formula, space group, case, experiment, functional, remark, result
tetragonal ordered HfSn0.5Si0.5O4, I-4m2, "Bi_Sn defect, substitution level 1/4", -, DFT-PBE, doubtful: it includes the strain energy of another functional's geometry, ΔE_sub 2.9 eV
orthorhombic InAl2PAs2, Imm2, "(100) facet, film thickness 8.2 Å", -, DFT-PBE, -, calculated E_g 1.2 eV
B2 FeCo, Pm-3m, -, volume = 11.66 Å³/atom (diffraction), MEAM (force field), -, mean atomic volume 12 Å^3/atom
tetragonal Li4BaP2, I4_1/amd, -, -, DFT-PBEsol, -, lattice parameter a 4.611 Å; c lattice constant 32.25 Å; ρ 2.200 g cm⁻³; mean nearest-neighbour distance 2.499 Å; closest atom–atom distance 2.318 Å
monoclinic HfSSe, C2/m, "sheet, 1L", -, r²SCAN+D3(BJ), -, mean nearest-neighbour distance 2.579 Å; separation of the outermost nuclei along the surface normal 3.194 Å; lattice parameter a 3.689 Å; lattice parameter b 6.380 Å
rhombohedral CoPtSi4, R-3m, -, -, SevenNet-l3i5 (machine-learned potential), -, mean atomic volume 14 Å^3/atom
orthorhombic SrCl2, Pnnm, "(100) facet, film thickness 16.5 Å", -, r²SCAN+D3(BJ)-ATM, -, IP 7.7 eV
rock salt PbTe, -, "(001) facet, film thickness 19.3 Å", PbTe (Fm-3m): electron affinity = 4.6 eV (photoemission), SCAN, -, EA 3.6 eV
rhombohedral ordered In0.4Al0.6Sb, R3m, "(11-20) facet, film thickness 4.5 Å", -, DFT (LDA), doubtful: it includes the strain energy of another functional's geometry, surface energy 0.5 J/m^2
M′-NdTaO4, -, -, -, DFT-PBEsol, -, maximum site-projected spin moment 2.811 μ_B
tetragonal ordered InSb0.75As0.25, I-42m, -, -, PET-MAD-S 1.6 (machine-learned potential), -, heat of formation 0.0 eV/atom
body-centered tetragonal In, -, "(001) facet, film thickness 11.3 Å", -, DFT (r2SCAN), -, mean nearest-neighbour distance 3.326 Å; slab thickness between the outermost nuclei 9.241 Å
tetragonal MoGeSi, I4mm, "(110) facet, film thickness 11.5 Å", -, PBE+D2, -, calculated E_g 0.0 eV
hexagonal NaCuAs, P6_3/mmc, -, -, DFT (r2SCAN), doubtful, D(E) averaged from about 0.4 eV below to about 0.4 eV above E_F 0.466 states/eV per atom
trigonal Cd4Mg2S3Se3, P-3m1, -, -, DFT (r2SCAN), -, lattice parameter a 3.879 Å; c lattice constant 19.13 Å
orthorhombic PbCaO2, Pmma, "(100) facet, film thickness 7.4 Å", -, RPBE+D3, doubtful: it includes the strain energy of another functional's geometry, surface energy 0.5 J/m^2